{"compound": "Li3TaSe2Te2", "space_group": "F-43m", "method": "MACE-MPA-0 (machine-learned potential)", "volume [Å³ per atom]": 33.6}
{"compound": "ordered Ga0.5Al0.5As0.5P0.5", "space_group": "No. 8", "method": "PBEsol", "hole mass (harmonic mean over directions) [m_e]": 0.225}
{"compound": "ordered Ta0.5Nb0.5C", "space_group": "No. 74", "method": "PBE", "formation energy [eV per atom]": -0.64}
{"compound": "NbMo3N4", "space_group": "No. 187", "method": "PBE", "lattice constant a [Å]": 2.879, "lattice constant c [Å]": 22.90, "density [g/cm³]": 8.823, "mean distance to the nearest neighbour [Å]": 2.189, "shortest distance from Mo to its first shell of neighbours [Å]": 2.184, "longest distance from Mo to its first shell of neighbours [Å]": 2.187}
{"compound": "NbW3Se6Te2", "space_group": "Pm", "system": "+1.6% uniaxial strain along [010]", "method": "optB88-vdW", "volume [Å³ per atom]": 23.5}
{"compound": "LuNbO4", "space_group": "Pmc21", "method": "MACE-MPA-0 (machine-learned potential)", "volume [Å³ per atom]": 12.2}
{"compound": "ordered AlP0.75As0.25", "space_group": "No. 38", "method": "vdW-DF-C09", "remark": "doubtful: it includes the strain energy of another functional's geometry", "formation energy [eV per atom]": -0.57}
{"compound": "LaIr3Ge2", "space_group": "No. 191", "system": "+3% uniaxial strain along [1-100]", "method": "r²SCAN", "remark": "without LO-TO splitting", "highest zone-center phonon frequency [cm⁻¹]": 265}
{"compound": "Mn2Ru3Si3", "space_group": "No. 55", "method": "PBE", "volume [Å³ per atom]": 12.8}
{"compound": "tellurium-I", "system": "at 1.5 GPa", "measured": "Te (P3121) at ambient pressure: volume = 33.94 Å³/atom (diffraction)", "method": "SevenNet-l3i5+D3(BJ) (machine-learned potential)", "remark": "doubtful", "volume [Å³ per atom]": 30.2}
{"compound": "Sr2LaRuO6", "space_group": "No. 148", "system": "-1.5% biaxial strain in the (11-20) plane", "method": "MACE-MPA-0 (machine-learned potential)", "volume [Å³ per atom]": 14.9}
{"compound": "ordered In0.5Ga0.5S", "space_group": "No. 160", "method": "r2SCAN+D3(BJ)-ATM", "remark": "without LO-TO splitting", "highest zone-center phonon frequency [cm⁻¹]": 330}
{"compound": "MgNiO2", "space_group": "No. 156", "method": "SevenNet-0 (machine-learned potential)", "lowest optical phonon at the zone centre (negative if imaginary) [cm⁻¹]": 78.63}
{"compound": "Ga4SeS3", "space_group": "P3m1", "method": "PBE+D3(BJ)", "volume [Å³ per atom]": 22.2}
{"compound": "α-silicon nitride", "space_group": "No. 159", "system": "+3% biaxial strain in the (11-20) plane, other dimensions held", "measured": "Si3N4 (amorphous): electron mass = 0.5 m_e (film, approximate value)", "method": "GFN1-xTB (tight binding)", "mean electron effective mass [electron masses]": 0.95}
{"compound": "Fe2Co2Pd3Ni", "space_group": "No. 10", "system": "+0.8% biaxial strain in the (001) plane", "method": "PBE", "calculated band gap [eV]": 0.00}
{"compound": "GaBO2Te", "space_group": "No. 9", "method": "PBE+D3(BJ)", "remark": "doubtful: it includes the strain energy of another functional's geometry", "formation energy [eV per atom]": -1.12}
{"compound": "Ca2LaTaO6", "space_group": "No. 87", "method": "PBEsol", "remark": "doubtful: it includes the strain energy of another functional's geometry", "formation energy [eV per atom]": -3.02}
{"compound": "lead scandium niobate", "space_group": "No. 123", "method": "WC", "remark": "doubtful: it includes the strain energy of another functional's geometry", "formation energy [eV per atom]": -2.32}
{"compound": "ordered CdGe0.5Si0.5N2", "space_group": "No. 4", "method": "PET-OMAD-S (machine-learned potential)", "lowest optical phonon at the zone centre (negative if imaginary) [cm⁻¹]": 88.81}
{"compound": "CaCo2S4", "space_group": "No. 227", "method": "PBEsol+U", "hole mass (harmonic mean over directions) [m_e]": 2.336}
{"compound": "ScNbO4", "space_group": "P-4m2", "system": "at 15 GPa", "method": "PET-OMAD-S (machine-learned potential)", "volume [Å³ per atom]": 9.7}
{"compound": "ordered Sn0.375Si0.125Ge0.5", "space_group": "No. 8", "system": "+1% biaxial strain in the (001) plane", "method": "WC", "volume [Å³ per atom]": 27.6}
{"compound": "ordered WS1.5Se0.5", "space_group": "No. 187", "system": "P-6m2 order with 20% unlike pairs", "method": "PET-OMat-S+D3(BJ) (machine-learned potential)", "energy relative to the P3m1 order [meV/atom]": 0.264}
{"compound": "zinc-blende Sn0.5Ge0.5", "system": "at 6 GPa", "method": "PBEsol", "enthalpy relative to the Pmma structure [meV/atom]": -27.77}
{"compound": "marcasite-type RuP2", "space_group": "Pnnm", "measured": "optical gap = 0.8 eV (single crystal, 298 K, contains 0.85 wt% Sn from flux, optical absorption edge)", "method": "PBE", "calculated band gap [eV]": 0.45}
{"compound": "ordered LiTa0.5Nb0.5O3", "space_group": "No. 148", "system": "-2.4% biaxial strain in the (0001) plane", "method": "MACE-MPA-0 (machine-learned potential)", "energy relative to the unstrained cell [meV/atom]": 10.35, "mean in-plane stress, positive in tension [GPa]": -6.431}
{"compound": "cubic ZrO2", "space_group": "Fm-3m", "system": "at 10 GPa", "measured": "ZrO2 (cubic fluorite, Fm-3m) at ambient pressure: a = 5.117 Å; ZrO2 (cubic, Fm-3m) at ambient pressure: density = 5.89 g/cm³ (single crystal, synthetic gem cubic zirconia)", "method": "PBE", "lattice constant a [Å]": 5.052, "density [g/cm³]": 6.347, "mean distance to the nearest neighbour [Å]": 2.188, "shortest distance from O to its first shell of neighbours [Å]": 2.188, "longest distance from O to its first shell of neighbours [Å]": 2.188, "change in volume [%]": -3.829}
{"compound": "cesium hexabromoselenate", "space_group": "No. 225", "system": "-2.4% uniaxial strain along [111]", "method": "PBEsol", "lattice constant a [Å]": 10.64, "density [g/cm³]": 4.553, "mean distance to the nearest neighbour [Å]": 2.830, "shortest distance from Br to its first shell of neighbours [Å]": 2.576, "longest distance from Br to its first shell of neighbours [Å]": 2.576, "mean transverse strain [%]": 0.613}
{"compound": "WReO6", "space_group": "No. 123", "system": "at 7.5 GPa", "method": "PBE", "lattice constant a [Å]": 3.776, "lattice constant c [Å]": 7.555, "density [g/cm³]": 7.184, "mean distance to the nearest neighbour [Å]": 1.881, "shortest distance from W to its first shell of neighbours [Å]": 1.888, "longest distance from W to its first shell of neighbours [Å]": 1.908}
{"compound": "TaPt2Te6", "space_group": "No. 12", "system": "at 3 GPa", "method": "LDA", "volume [Å³ per atom]": 24.3}
{"compound": "InAl2N3", "space_group": "No. 36", "system": "+2% biaxial strain in the (001) plane, other dimensions held", "method": "PBE", "calculated smallest direct gap [eV]": 1.877}